Computed values

MACE-MPA-0 (machine-learned potential) run on NiPd4Ag3 in Fmmm finished: V/N = 15.8 A^3/atom
EV93 run on TiZrSeO5 in No. 6 finished: total magnetic moment per atom = 0.01 Bohr magnetons per atom
OFR2 run on ordered Ba0.5Sr0.5CuSF in No. 99, neutral copper monovacancy, 32-atom cell, from the pure elements (remark: doubtful: it includes the strain energy of another functional's geometry) finished: E_form = 0.22 eV
PBEsol run on CaAg2Ga in No. 62, (100) surface plane, 3.9 Å film finished: workfunction = 2.86 eV
HSE06 run on La2AgCu3Al4 in No. 115 finished: density of states N(E) averaged over approximately EF ± 0.4 eV = 0.531 states/eV per atom
r2SCAN+rVV10 run on gamma-InSe in R3m, Mn substituting for In (site 2 of 2), 1 in 14 (remark: doubtful: the moment doesn't fit the electron count, so bands are partly filled on this k-mesh) finished: calculated width of the largest electronic gap close to EF = 0.402 eV, calculated energy gap between occupied and unoccupied states = 0.000 eV; vs lab value: undoped InSe (layered bulk crystal, polytype not specified, R3m): band gap 1.35 eV (optical transmission)
r²SCAN run on cubic lanthana in No. 206, neutral lanthanum monovacancy (site 2 of 2), 40-atom cell, La-rich finished: E_form = 14.05 eV
vdW-DF3-opt1 run on Nb6Mo5Mn in No. 71 finished: density of states N(E) averaged over approximately EF ± 0.4 eV = 0.691 states/eV per atom
HISS run on SrNiF6 in No. 166, (11-20) surface plane, 10.7 Å film finished: calculated direct gap Eg,dir = 4.613 eV
r²SCAN run on Li2GeS3 (lithium metathiogermanate) in No. 44 finished: electron band mass = 0.44 m₀
r²SCAN run on VSnS4 in No. 14 finished: total magnetic moment per atom = 0.25 Bohr magnetons per atom
SevenNet-0 (machine-learned potential) run on Au2Ag2SnBi in No. 107 finished: lowest zone-center optical phonon frequency (negative if imaginary) = 25.11 cm^-1
WC run on MoNi2Al in No. 123, (110) surface plane, 7.6 Å film finished: density of states N(E) averaged over approximately EF ± 0.2 eV = 0.796 states/eV per atom
PBEsol run on WRh in No. 123, (110) surface plane, 9.7 Å film finished: density of states N(E) averaged over approximately EF ± 0.2 eV = 0.853 states/eV per atom
MACE-MPA-0 (machine-learned potential) run on Rh2CoAl3 in P4/mmm finished: bulk modulus B = 201 GPa
HSE06 run on Hf3C2N in No. 164, (10-10) surface plane, 11.2 Å film (remark: doubtful: it includes the strain energy of another functional's geometry) finished: γ_surf = 4.21 J m⁻²
PBEsol run on ThNI (thorium nitride iodide), isolated sheet finished: calculated width of the largest electronic gap close to EF = 2.598 eV, calculated energy gap between occupied and unoccupied states = 2.598 eV
OFR2 run on Ba2SrTiAl2O9 in P-3m1 (remark: doubtful: it includes the strain energy of another functional's geometry) finished: mixing energy relative to Sr3TiAl2O9 and Ba3TiAl2O9 in the P-3m1 structure = 5.377 meV atom⁻¹
PBEsol run on Ti2CGe in No. 166, neutral germanium on the titanium site, 28-atom cell finished: density of states N(E) averaged over approximately EF ± 0.4 eV = 0.466 states/eV per atom
PBEsol run on FeCo3Al2 in P4/mmm, neutral Fe vacancy, 24-atom cell finished: density of states N(E) averaged over approximately EF ± 0.4 eV = 0.679 states/eV per atom, spin polarisation near the Fermi level = -9.83 %, net spin magnetisation per cell = 14.14 Bohr magnetons, largest atomic spin magnetic moment = 2.794 Bohr magnetons
PBEsol run on Ga6P5As in No. 157 finished: stiffness matrix element C13 = 34.90 GPa, stiffness matrix element C33 = 182.9 GPa, stiffness matrix element C44 = 41.16 GPa, Poisson's ratio νH in the Hill approximation = 0.244, empirical Vickers hardness estimate = 7.652 GPa, polycrystalline P-wave velocity = 5.848 km/s
rMS-RPBEl run on Sb2Se2Te in No. 160, iodine at the selenium position (6-fold site), 1 in 14 (remark: doubtful: it includes the strain energy of another functional's geometry) finished: substitution energy = 0.96 eV
r²SCAN run on K2SnHfSe4 in P2/m, neutral Sn vacancy, 32-atom cell finished: calculated width of the largest electronic gap close to EF = 0.416 eV, calculated energy gap between occupied and unoccupied states = 0.416 eV
PBEsol run on Mn2CuAs2O8 in P-1, neutral O vacancy (site 4 of 4), 26-atom cell finished: net spin magnetisation per cell = 18 Bohr magnetons, largest atomic spin magnetic moment = 4.001 Bohr magnetons
PBEsol run on Nb2MoS6, isolated sheet finished: workfunction = 6.09 eV
B3PW91 run on ordered Mg0.2Cd0.8S0.6Se0.4 in No. 8, bismuth at the cadmium position (next to 4 Se), 1 in 12 finished: calculated width of the largest electronic gap close to EF = 1.059 eV, calculated energy gap between occupied and unoccupied states = 0.917 eV, net spin magnetisation per cell = 1 Bohr magnetons, largest atomic spin magnetic moment = 0.347 Bohr magnetons
r²SCAN run on MgCd2Hg4Te7 in P1, Al substituting for Hg (site 2 of 4), 1 in 8 finished: lattice constant a = 4.653 Å, b = 10.33 Å, c-axis lattice parameter = 11.29 Å, average bond length at the dopant site (4 nearest neighbors) = 2.664 Å, relative change in volume per atom = -0.230 %
PET-OMAD-S (machine-learned potential) run on RbAgHgTe2 in No. 12 finished: V/N = 34.0 A^3/atom
HSE06 run on YRhZnCd3 in R3m (remark: doubtful: it includes the strain energy of another functional's geometry) finished: mixing energy relative to YRhZn4 and YRhCd4 in the F-43m structure = 23.49 meV atom⁻¹
BEEF-vdW run on W3MoS4Te4, Cl substituting for S (site 2 of 2) in a sheet, 1 in 12 (remark: doubtful) finished: workfunction = 4.13 eV
rev-vdW-DF2 run on 9R copper, (0001) surface plane, 12.4 Å film finished: density of states N(E) averaged over approximately EF ± 0.2 eV = 0.336 states/eV per atom
LDA run on HfCu2 in I4/mmm, (110) surface, 11.5 Å film (remark: doubtful: it includes the strain energy of another functional's geometry) finished: γ_surf = 1.85 J m⁻²